Computed values

Q: What does PBEsol give for LiNi2Tl [P63/mmc, hexagonal]?
A: The lattice constant a is 4.181 Å and the lattice constant c is 7.482 Å.

Q: What does r2SCAN give for Cl substituting for O (site 2 of 4) in CdZn2O3 [R3] (1 in 12)?
A: The lattice constant a is 5.915 Å, the lattice constant c is 16.81 Å, the mean distance from the doped site to its 4 nearest neighbours is 2.588 Å and the change in volume per atom is 6.720 %.

Q: What does PBEsol give for Na2WO4 [Fd-3m]?
A: The lattice constant a is 9.110 Å.
As measured, it has a = 9.13 Å (298 K, time-of-flight neutron powder diffraction).

Task: estimate the PBE result for substitutional Nb on the vanadium site in VNiSi [F-43m, cubic] (1/8 substitution).
Answer: lattice constant a 5.511 Å, mean distance from the doped site to its 4 nearest neighbours 2.401 Å and change in volume per atom 1.615 %

Task: estimate the r2SCAN result for Si substituting for Al in Sc3AlN4 [R-3m] (1 in 4).
Answer: lattice constant a 3.098 Å, lattice constant c 30.45 Å, mean distance from the doped site to its 6 nearest neighbours 2.037 Å and change in volume per atom -1.036 %

Task: estimate the PBEsol result for substitutional Si on the C site (site 2 of 2) in Ta3CN2 [Imm2, orthorhombic] (x_Si = 16.7%).
Answer: lattice constant a 2.989 Å, lattice constant b 5.779 Å, lattice constant c 15.50 Å, mean distance from the doped site to its 6 nearest neighbours 2.377 Å and change in volume per atom 2.880 %

Task: estimate the PBE result for Cd2SSe [R3m, rhombohedral].
Answer: lattice constant a 4.287 Å, lattice constant c 21.04 Å, density 4.996 g/cm³, mean distance to the nearest neighbour 2.598 Å and shortest distance between two atoms 2.568 Å

Q: What does r2SCAN give for As substituting for Si (site 3 of 4) in Sn2GeSi2 [Imm2] (12.5% As)?
A: The lattice constant a is 4.219 Å, the lattice constant b is 4.233 Å, the lattice constant c is 29.61 Å, the mean distance from the doped site to its 4 nearest neighbours is 2.536 Å and the change in volume per atom is 1.247 %.

Task: estimate the PBE result for substitutional Sn on the Nb site (next to 3 C and 3 N) in TaNb2CN2 [P3m1, trigonal] (1/8 substitution).
Answer: lattice constant a 3.010 Å, lattice constant c 8.697 Å, mean distance from the doped site to its 6 nearest neighbours 2.425 Å and change in volume per atom 2.224 %

Q: What does r2SCAN give for substitutional Pb on the Ga site in full-Heusler Co2ZrGa (1/8 substitution)?
A: The lattice constant a is 6.070 Å, the mean distance from the doped site to its 8 nearest neighbours is 2.701 Å and the change in volume per atom is 2.241 %.

Task: estimate the PBEsol result for a sheet of Ga3Te2Se.
Answer: lattice constant a 3.968 Å, lattice constant b 22.90 Å and height between the outermost atoms 5.504 Å

Q: What does PBEsol give for substitutional As on the Se site in Sn2SeTe [R-3m, rhombohedral] (x_As = 25%)?
A: The lattice constant a is 4.290 Å, the lattice constant c is 21.06 Å, the mean distance from the doped site to its 6 nearest neighbours is 2.918 Å and the change in volume per atom is -2.172 %.

Q: What does PBE give for Pb substituting for Ge (site 2 of 3) in SiGe [P-3m1] (16.7% Pb)?
A: The lattice constant a is 4.009 Å, the lattice constant c is 20.00 Å, the mean distance from the doped site to its 4 nearest neighbours is 2.619 Å and the change in volume per atom is 5.944 %.

Task: estimate the PBE+D3(BJ) result for substitutional S on the Cl site in TiAsCl [P3m1, trigonal] (biaxial ε∥ = -1% on (0001), 25% S).
Answer: lattice constant a 3.422 Å, lattice constant c 5.846 Å, mean distance from the doped site to its 3 nearest neighbours 2.406 Å and change in volume per atom -1.608 %

Q: What does PBEsol give for hexagonal Gd2O3 [P-3m1, trigonal]?
A: The lattice constant a is 3.705 Å, the lattice constant c is 5.835 Å, the density is 8.676 g/cm³, the mean distance to the nearest neighbour is 2.299 Å and the shortest distance between two atoms is 2.229 Å.
Measurements on Gd2O3 (Ia-3) find a density of 7630 kg/m³.

Q: What does rev-vdW-DF2 give for NiSnO2Cl2 [Pmm2, orthorhombic]?
A: The lattice constant a is 3.387 Å, the lattice constant b is 4.021 Å and the lattice constant c is 7.597 Å.

Task: estimate the r2SCAN result for Ta4Nb2N3 [C2/m, monoclinic].
Answer: lattice constant a 5.289 Å, lattice constant b 9.197 Å, lattice constant c 4.950 Å and β of the conventional cell 90.15 °

Task: estimate the PBE result for Ti substituting for Y in LaYO3 [P3m1] (under -1.2% of biaxial strain in the (0001) plane, 25% Ti).
Answer: lattice constant a 3.767 Å, lattice constant c 6.200 Å, mean distance from the doped site to its 4 nearest neighbours 1.903 Å and change in volume per atom 1.059 %

Q: What does PBEsol give for substitutional Nb on the Ti site (site 1 of 2) in HfTi3O8 [C222, orthorhombic] (1/9 substitution)?
A: The lattice constant a is 5.432 Å, the lattice constant b is 9.837 Å, the lattice constant c is 5.438 Å, the mean distance from the doped site to its 6 nearest neighbours is 1.974 Å and the change in volume per atom is 1.174 %.

Task: estimate the r²SCAN+rVV10 result for substitutional As on the Se site (site 3 of 6) in NbWSSe3 [P3m1, trigonal] (x_As = 16.7%).
Answer: lattice constant a 3.358 Å, lattice constant c 25.49 Å, mean distance from the doped site to its 3 nearest neighbours 2.526 Å and change in volume per atom -0.245 %

Q: What does PBE give for O substituting for N in TaNbCN [P3m1] (under -0.5% of biaxial strain in the (0001) plane, 25% O)?
A: The lattice constant a is 3.020 Å, the lattice constant c is 5.556 Å, the mean distance from the doped site to its 6 nearest neighbours is 2.283 Å and the change in volume per atom is 0.789 %.

Q: What does PBE+D3(BJ) give for 1T-PtSe2?
A: The lattice constant a is 3.772 Å, the lattice constant c is 4.808 Å, the density is 9.897 g/cm³, the mean distance to the nearest neighbour is 2.527 Å and the mean spacing of the layers is 4.808 Å.
Experimentally, PtSe2 (P-3m1) has a = 3.724, c = 5.062 Å (trigonal, C6) and a density of 9.53 g/cm³.

Q: What does r2SCAN give for substitutional Bi on the Te site in pyrite-type RuTe2 (1/16 substitution)?
A: The lattice constant a is 6.456 Å, the mean distance from the doped site to its 4 nearest neighbours is 2.768 Å and the change in volume per atom is 0.742 %.

Task: estimate the PBEsol result for GaAlP2 [R3m, rhombohedral].
Answer: lattice constant a 3.858 Å, lattice constant c 18.90 Å, density 3.245 g/cm³, mean distance to the nearest neighbour 2.361 Å and mean distance from Ga to its 4 nearest neighbours 2.362 Å

Q: What does PBEsol give for Cd2ZnSeTe2 [P3m1, trigonal]?
A: The lattice constant a is 4.398 Å and the lattice constant c is 10.80 Å.

Q: What does PBEsol give for a nanosheet of ZrTiSnSe6?
A: The lattice constant a is 3.691 Å, the lattice constant b is 19.35 Å and the height between the outermost atoms is 3.354 Å.

Q: What does r2SCAN give for Y substituting for Sr in cubic SrTiO3 [Pm-3m] (1 in 8)?
A: The lattice constant a is 3.907 Å, the mean distance from the doped site to its 12 nearest neighbours is 2.683 Å and the change in volume per atom is -0.518 %.

Task: estimate the r²SCAN+D3(BJ) result for Br substituting for Te (site 3 of 9) in Bi2Sb4Te9 [P1] (1 in 18).
Answer: lattice constant a 4.372 Å, mean distance from the doped site to its 6 nearest neighbours 3.262 Å and change in volume per atom 0.378 %

Q: What does PBE give for Pb2ZrTiO6 [P4mm, tetragonal]?
A: The lattice constant a is 5.672 Å and the lattice constant c is 4.434 Å.

Q: What does PBE give for RhIrO4 [Cmmm, orthorhombic]?
A: The lattice constant a is 6.387 Å, the lattice constant b is 6.447 Å, the lattice constant c is 3.151 Å, the density is 9.191 g/cm³, the mean distance to the nearest neighbour is 1.972 Å and the shortest distance between two atoms is 1.951 Å.

Task: estimate the rev-vdW-DF2 result for substitutional W on the Nb site in NbSSe [P-3m1, trigonal] (1/8 substitution).
Answer: lattice constant a 3.371 Å, lattice constant c 12.30 Å, mean distance from the doped site to its 6 nearest neighbours 2.499 Å and change in volume per atom -0.537 %

Task: estimate the r2SCAN result for Cu2AgSn [Fm-3m, cubic].
Answer: lattice constant a 6.300 Å, density 9.393 g/cm³, mean distance to the nearest neighbour 2.728 Å and mean distance from Cu to its 8 nearest neighbours 2.728 Å